Crystal  Symmetry  Case  Method  Remark  Result  lab value
InGa5As6  P3m1  -  r2SCAN  -  lowest optical phonon at the zone centre (negative if imaginary) 35.51 cm⁻¹; mean lattice thermal conductivity at 300 K 20.86 W/(m K); lattice thermal conductivity across the c axis at 300 K 24.17 W/(m K); mean lattice thermal conductivity at 300 K with a single isotope of each element 21.18 W/(m K)  -
CdMgTe2  Cm, no. 8  -  HSE06  -  mean distance from Mg to its 4 nearest neighbours 2.799 Å  -
AuIn5Y  P4/mmm, no. 123  -  LDA  -  density of states within about 0.2 eV of the Fermi level 0.411 states/eV per atom  -
Au2IrZn3  P4/mmm, no. 123  -  HSE06  -  formation energy -0.3 eV/atom  -
AlCu  Pm-3m, no. 221  -  BEEF-vdW  -  volume 14 Å³/atom  AlCu (C2/m): volume = 14.03 Å³/atom (diffraction)
Bi2CuNi  P-3m1, no. 164  -  PBEsol  -  bulk modulus 93 GPa  -
Hg6S2SeTe3  P1, no. 1  -  PBEsol  -  transverse speed of sound in a polycrystal 1.329 km/s; elastic Debye temperature 143.1 K  -
BNbW  Cmcm, no. 63  -  r2SCAN+SOC  -  volume 13 Å³/atom  -
B2 RuSi  -  +3.38% shear deformation between [110] and [001]  HISS  -  computed band gap 0.0 eV  unstrained RuSi (P213): band gap = 0.31 eV (activated resistivity)
MnPt  Pmma  -  HSE06  not the ground state; doubtful  lowest optical phonon at the zone centre (negative if imaginary) 50.52 cm⁻¹  -
Sr2ZnO2I2  C2/m  -  PET-MAD-S 1.6 (machine-learned potential)  -  shear modulus (Hill average) 15.77 GPa; Young's modulus (Hill average) 41.18 GPa; Poisson's ratio (Hill average) 0.306; longitudinal speed of sound in a polycrystal 3.346 km/s; transverse speed of sound in a polycrystal 1.770 km/s; elastic Debye temperature 202.0 K  -
Pb4S3Se  Pmmn, no. 59  -  TASK  -  computed smallest direct gap 2.250 eV  -
MoReV2  F-43m, no. 216  -  r2SCAN  -  formation energy -0.3 eV/atom  -
CdCuOS  P4/nmm, no. 129  (100) plane strained biaxially by +1.5%  HSE03  -  volume 18 Å³/atom  -
AgIn3La  I4mm, no. 107  -  rVV10  -  computed band gap 0.0 eV  -
Mo2SSe2Te  R3m, no. 160  -  LC-ωPBE  -  computed smallest direct gap 4.253 eV  -
AgMoNi2  Pmm2, no. 25  at the lattice parameters of MoRuNi2  revTPSS  -  density of states within about 0.2 eV of the Fermi level 1.113 states/eV per atom; mean Fermi velocity 2.245 10⁵ m/s  -
HfTa4Ti  F-43m, no. 216  -  PET-OMat-S (machine-learned potential)  -  formation energy 0.2 eV/atom  -
Au2NiSc3  P4/mmm, no. 123  at the lattice parameters of Sc3NiZn2  PBEsol  -  resistivity times mean free path, ρλ (along c) 9.814 10⁻¹⁶ Ω m²  -
Sr2AgAuO4  C2/m  -  OFR2  -  volume 15 Å³/atom  -
GaHfZn  Imma, no. 74  at the lattice parameters of HfGaAl  r2SCAN+SOC  -  computed band gap 0.0 eV  -
CZr2  P-3m1, no. 164  at the lattice parameters of Nb2C  HSE06  without LO-TO splitting  highest zone-center phonon 650 cm-1  -
Ag2Au2In  C2/m, no. 12  -  PBEsol  -  formation energy -0.1 eV/atom  -
Ga2MnSn6  P-62m, no. 189  -  MACE-MPA-0 (machine-learned potential)  not the ground state; without LO-TO splitting  highest zone-center phonon 172 cm-1  -